Simulation summary

formula	symmetry	case	theory	remark	result	observed
hexagonal Ag<sub>4</sub>BaMg<sub>6</sub>	P-6m2, #187	Al on the Mg site (Al<sub>Mg</sub>) (11-fold site), 1 out of 18	r2SCAN	-	unit cell dimension a 7.967 angstrom; lattice constant c 4.539 angstrom; ⟨d<sub>NN</sub>⟩ (dopant site, 11-fold coordination) 3.039 angstrom; relative change in mean atomic volume -1.046 %	-
orthorhombic BaCu<sub>2</sub>Ga<sub>5</sub>	Immm, #71	(010) facet, 14.2 Å slab	PET-OMat-S (machine-learned potential)	-	surface formation energy 0.76 J m⁻²	-
cubic NiY<sub>2</sub>Zn	Fm-3m, #225	-	HSE06	-	average DOS within approximately ±0.4 eV of the Fermi level 0.541 states/eV per atom	-
half-Heusler RuSbZr	-	-	r2SCAN	-	unit cell dimension a 6.314 angstrom	-
triclinic Ga<sub>4</sub>In<sub>4</sub>Se<sub>7</sub>Te	P1, #1	Tl on the In site (Tl<sub>In</sub>) (site 1 of 4), 1 out of 8	PBEsol+D3(BJ)	doubtful: it includes the strain energy of another functional's geometry	ΔE<sub>sub</sub> 0.63 eV	-
Ca3TlN	Pm-3m	Cd substituting for Ca, 1 in 24	PET-MAD-S 1.6 (machine-learned potential)	-	ΔE<sub>sub</sub> 1.22 eV	-
monoclinic NiO<sub>3</sub>Si	C2/c, #15	(001) facet, 4.9 Å slab	r2SCAN	-	largest on-site spin moment 1.683 μ_B	-
monoclinic Hf<sub>2</sub>S<sub>3</sub>TaTe<sub>3</sub>	Cm, #8	2D sheet, 2-layer slab	HSE03	-	average DOS within approximately ±0.2 eV of the Fermi level 0.357 states/eV per atom	-
tetragonal KNa<sub>2</sub>O<sub>4</sub>V	I-42m, #121	-	PET-OMat-S+D3(BJ) (machine-learned potential)	-	elastic stiffness constant C<sub>44</sub> 20.99 GPa; ν<sub>H</sub> 0.314; v<sub>L</sub> (polycrystal) 5.040 km s⁻¹; polycrystalline shear wave velocity 2.626 km s⁻¹; Debye temperature from elastic wave velocities 353.9 K	-
monoclinic Ca<sub>2</sub>Sr<sub>5</sub>	C2/c, #15	(001) facet, 10.6 Å slab	PBEsol	-	average DOS within approximately ±0.2 eV of the Fermi level 1.495 states/eV per atom	-
rhombohedral Cl<sub>6</sub>NaTl<sub>2</sub>Y	R-3, #148	neutral Y vacancy (V<sub>Y</sub>), pure-element reservoirs, 40-atom supercell	HSE06	-	defect formation enthalpy ΔH<sub>f</sub> 10.76 eV	-
Ti2Ni-type Hf<sub>2</sub>Rh	-	-	r2SCAN	-	formation enthalpy -0.64 eV per atom	formation enthalpy -201 kJ/mol (give or take 0.016)
MnHgSe2	R-3m	(11-20) surface, 8.4 Å film	HSE06	doubtful: it includes the strain energy of another functional's geometry	surface formation energy 0.39 J m⁻²	-
trigonal Cu<sub>2</sub>Mg<sub>3</sub>P<sub>4</sub>Zn<sub>2</sub>	P-3m1, #164	S on the P site (S<sub>P</sub>) (3-fold site), 1 out of 12	r²SCAN+SOC	-	average DOS within approximately ±0.4 eV of the Fermi level 0.144 states/eV per atom	-
tetragonal Br<sub>5</sub>Cs<sub>2</sub>Ni	I4mm, #107	(100) facet, 18.8 Å slab	PBEsol	-	EA 5.50 eV	-
HfO<sub>4</sub>V	-	(001) slab, ~10 Å thick ({110} of the parent tetragonal lattice), outermost O replaced by Se	r2SCAN	doubtful: the k-mesh, or the interpolation on it, may be too coarse	total magnetic moment per atom 0.23 μ_B/atom	-
cubic Cu<sub>3</sub>S<sub>4</sub>Ti	P-43m, #215	neutral Ti vacancy (V<sub>Ti</sub>), pure-element reservoirs, 32-atom supercell	r2SCAN	doubtful: it includes the strain energy of another functional's geometry	defect formation enthalpy ΔH<sub>f</sub> 5.61 eV	-
tetragonal ordered Ta<sub>0.2</sub>Nb<sub>0.8</sub>Mn	P4/mmm, #123	-	WC	doubtful: it includes the strain energy of another functional's geometry	formation enthalpy -0.16 eV per atom	-
SnGeTe2	Cm	neutral Sn-on-Ge antisite (site 3 of 4), 48-atom cell, from the pure elements	r²SCAN+SOC	doubtful: it includes the strain energy of another functional's geometry	defect formation enthalpy ΔH<sub>f</sub> -0.42 eV	-
Hf4Ir3Zn	I4/mmm	-	BLYP	-	average DOS within approximately ±0.4 eV of the Fermi level 0.590 states/eV per atom	-
HfZrNbN3	P-6m2	Ti substituting for Hf, 1 in 8	HSE06	-	average DOS within approximately ±0.4 eV of the Fermi level 0.158 states/eV per atom	-
PrCrO4	I41/amd	(110) surface, 7.7 Å film	SOGGA	-	total magnetic moment per atom 0.50 μ_B/atom	-
tetragonal CuO	I4/m, #87	neutral interstitial H (H<sub>i</sub>), 32-atom host supercell, O-rich regime	r2SCAN	-	defect formation enthalpy ΔH<sub>f</sub> -0.09 eV	-
BaCa2Mg	P4/mmm	-	r2SCAN	-	formation enthalpy 0.00 eV per atom	-